{"formula": "CaAg4Ga2", "sg": "I4/mmm, #139", "xc": "DFT-r2SCAN", "density ρ [g/cm³]": 7.74, "decomposition energy (negative if stable) [meV per atom]": 96, "atomization energy per atom [eV per atom]": 2.91, "density of states at the Fermi energy [per eV per atom]": 0.30}
{"formula": "LaPu2O6", "sg": "Immm, #71", "xc": "DFT-r2SCAN", "magnetization M [μ_B/atom]": 0.0}
{"formula": "EuNiIn4", "sg": "Cmcm, #63", "xc": "DFT-r2SCAN", "density ρ [g/cm³]": 8.17, "decomposition energy (negative if stable) [meV per atom]": -8, "atomization energy per atom [eV per atom]": 3.17, "density of states at the Fermi energy [per eV per atom]": 0.39}
{"formula": "Mg3NiO4", "sg": "I4/mmm, #139", "xc": "r²SCAN+U", "formation energy per atom [eV per atom]": -2.6}
{"formula": "NaSr3RuO6", "sg": "R-3c, #167", "xc": "DFT-r2SCAN", "V/N [Å^3/atom]": 14, "measured": "volume = 13.94 Å³/atom (diffraction)"}
{"formula": "NaAgAl2Se4", "sg": "I-4, #82", "xc": "DFT-r2SCAN", "bulk modulus [GPa]": 46}
{"formula": "antiperovskite Co3SnC", "sg": "Pm-3m, #221", "xc": "DFT-r2SCAN", "maximum magnetic moment on an individual atom [μ_B]": 0.97, "μ_0M [T]": 0.60, "magnitude of the spin polarisation P at the Fermi energy [%]": 43, "min(E_non-FM) − E_FM [meV per magnetic atom]": 46}
{"formula": "orthorhombic bismuth metasilicate", "sg": "Cmc21, #36", "xc": "DFT-HSE06", "calculated E_g^dir [eV]": 4.02, "calculated band-gap energy (incl. SOC) [eV]": 3.65}